Simulation summary

Crystal; Symmetry; Case; Theory; Remark; Result; experimental value
C15 LaMg₂; Fd3̄m; (211) facet; r2SCAN; -; work function Φ 3.30 eV; -
Mn₇Pt₉; I4/mmm; -; r2SCAN+DMFT at 600 K with a fixed double counting; -; "relative resistivity variation (assumed scattering rate 1/τ → 0.1/τ) 23 %; S²σ (paramagnetic, DMFT, T = 600 K) 3.5 μW/(cm K²); κ_e(600 K) from paramagnetic DMFT 15.4 W/(m·K)"; -
KTa₂Te₄; C2/m; -; r2SCAN, from the optical spectrum; -; intraband plasma energy ħω_p 1.67 eV; -
Fe₂CoAl; Pmmm; -; r2SCAN; -; incompressibility 162 GPa; -
LaSnO; P4/nmm; -; r2SCAN; -; "bandwidth of hyperbolic dispersion 0.54 eV; CIELAB chroma 8; CIE L* 73; a* 2; colour coordinate b* -8; minimum plasma energy over polarizations 1.21 eV"; -
ZrNb₃C₄; R3̄m; (011̄8) facet; r2SCAN; -; work function Φ 3.48 eV; -
BaInAs; P4/nmm; (210) facet; r2SCAN+rVV10; -; work function Φ 3.46 eV; -
AlTe; R-3m; -; r2SCAN; -; average electron effective mass 0.38 m₀; -
matlockite-type SrClF; P4/nmm; -; r2SCAN; -; ΔH_f -3.61 eV per atom; -
Ni₂₀Zn₃B₆; Fm3̄m; -; r2SCAN; -; cell volume per atom 9.7 Å3/atom; volume 10.14 Å³/atom (diffraction)
ordered ZnTe₀.₂₅Se₀.₇₅; P4̄3m; -; Boltzmann equation in r2SCAN+rVV10; -; "r2SCAN BTE coherent share of κ_lat at 300 K 2.00 %; ratio of κ_L in the most conductive direction to that in the least conductive at 300 K (Boltzmann transport, r²SCAN) 1.00; lowest principal lattice thermal conductivity at 300 K from the phonon Boltzmann equation with r2SCAN force constants 13.95 W/(m·K); mean relative phonon linewidth at 300 K (BTE, r2SCAN) 1.10 %; direction-averaged lattice contribution to the thermal conductivity at 300 K from Boltzmann transport theory at the r2SCAN level 13.95 W/(m·K); average lattice thermal conductivity at 300 K for a grain size of 20 nm (r2SCAN+rVV10) 3.18 W/(m·K)"; -
Al₅As₃Se₃; Pmm2; -; r2SCANh; -; magnetic moment per atom 0.00 Bohr magnetons per atom; -
AgMg2AlTe4; I-42m; -; AMSET without the carriers' screening of phonons (r2SCAN's bands fitted to HSE06's, with spin-orbit coupling); -; "hole mobility at 300 K (AMSET) 44 cm²/(V s); AMSET-calculated p-type power factor maximized over carrier concentration at 300 K 6.6 μW/(cm K²); S (AMSET, p = 10¹⁹ cm⁻³, T = 300 K) 282 uV/K; dimensionless figure of merit at 300 K, optimized over hole concentration, for an assumed phonon thermal conductivity 0.15; second-best-axis μ_p at 300 K computed with AMSET 38 cm²/(V s); intrinsic hole–polar-phonon scattering rate at 300 K 49.7 per ps"; -
Pt₃Si₂; Cmcm; -; r2SCAN; -; "bandwidth of hyperbolic dispersion 0.00 eV; CIELAB chroma 4; CIE L* 76; a* 3; colour coordinate b* 3; minimum plasma energy over polarizations 4.31 eV"; -
Cs3VF8; P63mc; -; r2SCAN+U; without LO-TO splitting; ω_max(Γ) 598 cm-1; -
Ni3RhGa4; R3; -; r2SCAN; -; "D_calc 9.07 g/cm³; ΔE vs. competing phases 40 meV/atom; cohesive energy E_c 4.27 eV per atom; density of states at the Fermi energy 0.58 per eV per atom"; -
MnRhAs; P6̄2m; -; r2SCAN; -; "intermediate-to-maximum principal plasma frequency ratio 0.87; fraction of incident solar radiation absorbed by a flat surface 48 %; light transmittance τ_v of a layer of thickness 10 nm under daylight illumination 25 %; quasi-static Q_LSPR (−ε_1/ε_2) at 633 nm 0.00; reflectance (633 nm) 47 %; reflectance contrast between polarisations at 633 nm 1 points"; -
Ir2SnSi; Pmmn; -; r2SCAN; -; ΔH_f -0.54 eV per atom; -
InGeSe3; P-31m; -; HSE06; -; ΔH_f -0.49 eV per atom; -
VTe; P4/nmm; -; r2SCAN+rVV10; -; incompressibility 26 GPa; -
TiV₂O₄; Fd3̄m; -; Boltzmann equation in r2SCAN+U; -; "coherence fraction κ_C/κ_L at 300 K (r2SCAN+U, BTE) 1.92 %; r2SCAN+U average phonon linewidth-to-frequency ratio at 300 K 0.7 %"; -
Ba₄N₂Cl₅; Immm; (001) facet; r2SCAN+rVV10; -; surface energy 0.38 J m-2; -
Cu₂GaAlO₄; P3̄m1; -; HSE06; -; calculated direct gap E_g^dir 3.90 eV; -
Sr3Nb2O8; R-3m; (10-11) surface; r2SCAN+rVV10; -; VBM depth below vacuum 5.22 eV; -